Calculated properties

1. tetragonal Cd4CsP3 (P4/mmm), temperature: 300: self-consistent phonons (a learned potential corrected by PBEsol, on DFT's structure as the potential relaxed it when warm) static ω_min in the superlattice (300 K, SCPH, PBEsol-corrected MLIP) 21 cm^-1, static SCPH frequency of the lowest cell-doubling mode at 300 K with a PBEsol-corrected potential 21 cm^-1, static frequency of the lowest zone-centre optic mode at 300 K from SCPH using a potential corrected to PBEsol 39 cm^-1, static frequency ω of the lowest-lying q = 0 optical phonon (if a polar mode) at T = 300 K by SCPH on a PBEsol-corrected potential 39 cm^-1, degree of anharmonicity σ at 300 K from SCPH, as relaxed with a machine-learning potential corrected to PBEsol 0.34, V_atom (300 K, SCPH, PBEsol-corrected machine-learned force field) 25.69 A^3/atom
2. cubic dipotassium hexafluoronickelate (Fm-3m), temperature: 300: self-consistent phonons (a learned potential corrected by PBEsol, on DFT's structure as the potential relaxed it when warm) static ω_min in the superlattice (300 K, SCPH, PBEsol-corrected MLIP) 35 cm^-1, static SCPH frequency of the lowest cell-doubling mode at 300 K with a PBEsol-corrected potential 44 cm^-1, static frequency of the lowest zone-centre optic mode at 300 K from SCPH using a potential corrected to PBEsol 62 cm^-1, degree of anharmonicity σ at 300 K from SCPH, as relaxed with a machine-learning potential corrected to PBEsol 0.25, V_atom (300 K, SCPH, PBEsol-corrected machine-learned force field) 15.51 A^3/atom, vibrational Helmholtz free energy F_vib at T = 300 K from SCPH calculations with a PBEsol-corrected interatomic potential 4.3 meV per atom
3. RbSn3SbTe5 (Cm), temperature: 300: self-consistent phonons (a learned potential corrected by PBEsol, on DFT's structure as the potential relaxed it when warm) static ω_min in the superlattice (300 K, SCPH, PBEsol-corrected MLIP) -20 cm^-1, static SCPH frequency of the lowest cell-doubling mode at 300 K with a PBEsol-corrected potential -16 cm^-1, static frequency of the lowest zone-centre optic mode at 300 K from SCPH using a potential corrected to PBEsol -20 cm^-1, static frequency ω of the lowest-lying q = 0 optical phonon (if a polar mode) at T = 300 K by SCPH on a PBEsol-corrected potential -20 cm^-1, degree of anharmonicity σ at 300 K from SCPH, as relaxed with a machine-learning potential corrected to PBEsol 0.44, V_atom (300 K, SCPH, PBEsol-corrected machine-learned force field) 33.88 A^3/atom
4. cubic plumbous bromide (Fm-3m), temperature: 300: self-consistent phonons (a learned potential corrected by PBEsol, on DFT's structure as the potential relaxed it when warm) static ω_min in the superlattice (300 K, SCPH, PBEsol-corrected MLIP) 17 cm^-1, static SCPH frequency of the lowest cell-doubling mode at 300 K with a PBEsol-corrected potential 17 cm^-1, static frequency of the lowest zone-centre optic mode at 300 K from SCPH using a potential corrected to PBEsol 50 cm^-1, static frequency ω of the lowest-lying q = 0 optical phonon (if a polar mode) at T = 300 K by SCPH on a PBEsol-corrected potential 50 cm^-1, degree of anharmonicity σ at 300 K from SCPH, as relaxed with a machine-learning potential corrected to PBEsol 0.49, V_atom (300 K, SCPH, PBEsol-corrected machine-learned force field) 32.94 A^3/atom; vs lab value: PbBr2 (Pnma): volume = 30.32 Å³/atom (diffraction)
5. cubic NiNa2F6 (Fm-3m), temperature: 300: self-consistent phonons (a learned potential corrected by PBEsol, on DFT's structure as the potential relaxed it when warm) static ω_min in the superlattice (300 K, SCPH, PBEsol-corrected MLIP) -64 cm^-1, static SCPH frequency of the lowest cell-doubling mode at 300 K with a PBEsol-corrected potential -64 cm^-1, static frequency of the lowest zone-centre optic mode at 300 K from SCPH using a potential corrected to PBEsol -64 cm^-1, degree of anharmonicity σ at 300 K from SCPH, as relaxed with a machine-learning potential corrected to PBEsol 0.40, V_atom (300 K, SCPH, PBEsol-corrected machine-learned force field) 12.69 A^3/atom
6. rhombohedral GaAcF6 (R-3m), temperature: 300: self-consistent phonons (a learned potential corrected by PBEsol, on DFT's structure as the potential relaxed it when warm) static ω_min in the superlattice (300 K, SCPH, PBEsol-corrected MLIP) -31 cm^-1, static SCPH frequency of the lowest cell-doubling mode at 300 K with a PBEsol-corrected potential 58 cm^-1, static frequency of the lowest zone-centre optic mode at 300 K from SCPH using a potential corrected to PBEsol -31 cm^-1, degree of anharmonicity σ at 300 K from SCPH, as relaxed with a machine-learning potential corrected to PBEsol 0.30, V_atom (300 K, SCPH, PBEsol-corrected machine-learned force field) 12.83 A^3/atom, lowest dynamically stable temperature from SCPH with a PBEsol-corrected potential 980 K
7. trigonal CsRbK2O4 (P-3m1), temperature: 300: self-consistent phonons (a learned potential corrected by PBEsol, on DFT's structure as the potential relaxed it when warm) static ω_min in the superlattice (300 K, SCPH, PBEsol-corrected MLIP) 26 cm^-1, static SCPH frequency of the lowest cell-doubling mode at 300 K with a PBEsol-corrected potential 26 cm^-1, static frequency of the lowest zone-centre optic mode at 300 K from SCPH using a potential corrected to PBEsol 41 cm^-1, static frequency ω of the lowest-lying q = 0 optical phonon (if a polar mode) at T = 300 K by SCPH on a PBEsol-corrected potential 41 cm^-1, degree of anharmonicity σ at 300 K from SCPH, as relaxed with a machine-learning potential corrected to PBEsol 0.35, V_atom (300 K, SCPH, PBEsol-corrected machine-learned force field) 20.82 A^3/atom
8. cubic NiScAs (F-43m), temperature: 300: self-consistent phonons (a learned potential corrected by PBEsol, on DFT's structure as the potential relaxed it when warm) static ω_min in the superlattice (300 K, SCPH, PBEsol-corrected MLIP) 79 cm^-1, static SCPH frequency of the lowest cell-doubling mode at 300 K with a PBEsol-corrected potential 122 cm^-1, static frequency of the lowest zone-centre optic mode at 300 K from SCPH using a potential corrected to PBEsol 209 cm^-1, static frequency ω of the lowest-lying q = 0 optical phonon (if a polar mode) at T = 300 K by SCPH on a PBEsol-corrected potential 209 cm^-1, degree of anharmonicity at 300 K from SCPH with a PBEsol-corrected machine-learning potential 0.16, V_atom (300 K, SCPH, PBEsol-corrected machine-learned force field) 16.06 A^3/atom